Computed values

## germanium carbide (No. 166), on the lattice of SiC
GGA-PBE results
average nearest-neighbor distance ⟨d_NN⟩: 1.731 Å
mean bond length between the Ge site and its 3 nearest neighbours: 1.928 Å

## Ca2TiSnO6 (P4/mmm)
GGA-PBE results
remark: doubtful
CBM effective mass: 0.67 m0

## YPt4B (No. 191)
PET-OMat-S (machine-learned potential) results
lowest optical phonon frequency at Γ (imaginary shown as negative): 32.04 cm⁻¹

## C15 CaPt2 (Fd-3m)
GGA-PBE results
volume: 19.1 Å³/atom

## Ca2ZrHfO6 (No. 87)
SevenNet-l3i5 (machine-learned potential) results
lowest optical phonon frequency at Γ (imaginary shown as negative): -169.4 cm⁻¹

## Ca2CdGe (No. 69)
MS2 results
D(E) averaged from about 0.4 eV below to about 0.4 eV above E_F: 0.377 states/eV per atom

## InGaS2, sheet, on the lattice of InGaSe2
HSE06@PBE results
calculated VBM–CBM gap: 2.01 eV

## NbWReS6, sheet, +1% uniaxial strain in its plane, at right angles to a shortest lattice vector, other dimensions held
PET-MAD-S 1.6+D3(BJ) (machine-learned potential) results
E_strained − E_unstrained: 1.187 meV per atom
uniaxial membrane stress (negative in compression): 1.226 N/m

## Ba2RuNbO6 (No. 123), +0.8% biaxial strain in the (110) plane
MACE-MPA-0 (machine-learned potential) results
volume: 14.2 Å³/atom

## Na2MgSn (P63/mmc), -1.5% biaxial strain in the (0001) plane
GGA-PBEsol results
calculated VBM–CBM gap: 0.00 eV

## GaAlO3 (Cm), +2% biaxial strain in the (001) plane
HSE06@PBE results
calculated VBM–CBM gap: 4.83 eV
experiment: GaAlO3 (alloy, R-3c): band gap 6.45 eV (film, XPS energy-loss onset)

## NbPtSe4 (No. 10), at 6 GPa
PBE+D3(BJ) results
calculated VBM–CBM gap: 0.00 eV

## FeMg3S8 (No. 148)
GGA-PBEsol results
enthalpy of formation: -0.83 eV/atom

## Y2Fe17C3 (No. 166)
GGA-PBEsol results
net magnetic moment μ: 1.42 μB per atom

## ZnSiN2 (P3m1)
MACE-MPA-0 (machine-learned potential) results
volume: 10.9 Å³/atom

## CsKZnSe2 (No. 115)
HSE06@PBE results
calculated smallest direct gap: 1.986 eV

## Mg2GeSiO6 (No. 9), +1.5% shear strain between [100] and [010]
rigid-ion Morse (force field) results
shear stress: 0.437 GPa

## NiCu (P-6m2), -1% biaxial strain in the (0001) plane
GGA-PBEsol results
remark: doubtful
volume: 10.7 Å³/atom

## V3PdCu3Mg (No. 99), +2.4% biaxial strain in the (001) plane, other dimensions held
LDA results
remark: doubtful: the average over energy may be far from the value at the Fermi level itself, and can even change the other way
D(E) averaged from about 0.2 eV below to about 0.2 eV above E_F: 0.615 states/eV per atom

## Ba2MgMoO6 (No. 225)
MS2 results
calculated smallest direct gap: 2.388 eV
experiment: band gap 2.7 eV (powder, diffuse reflectance)

## RuNi3Ge2Si2 (No. 6), -1% biaxial strain in the (001) plane
MACE-MPA-0 (machine-learned potential) results
volume: 13.2 Å³/atom

## LiInO2 (I41/amd), -1.5% biaxial strain in the (001) plane
PBEsol+D3(BJ) results
harmonic mean of the directional hole effective masses: 0.991 m0
E_strained − E_unstrained: 4.622 meV per atom
average in-plane stress (tensile positive): -4.346 GPa

## Mo4Se3Te5 (No. 6), -3% biaxial strain in the (001) plane, other dimensions held
LDA results
remark: doubtful
harmonic mean of the directional hole effective masses: 0.747 m0

## Li5AgO2S (No. 123), +1.5% uniaxial strain along [100], other dimensions held
GGA-PBEsol results
harmonic mean of the directional hole effective masses: 1.116 m0
E_strained − E_unstrained: 0.650 meV per atom
uniaxial stress σ (positive in tension): 1.470 GPa